Benchmark for glaserite-type K3HoV2O8

### Lattice constant c
| source | value | notes |
|---|---|---|
| PBE+U | 7.679 Å | calculated |
| experiment | 7.574 Å | 293 K, diffraction |

### Lattice constant a
| source | value | notes |
|---|---|---|
| PBE+U | 5.999 Å | calculated |
| experiment | 5.849 Å | 293 K, diffraction |

### Volume
| source | value | notes |
|---|---|---|
| PBE+U | 17.09 Å³/atom | calculated |
| r²SCAN | 16.17 Å³/atom | calculated |
| experiment | 16.03 Å³/atom | 293 K, diffraction |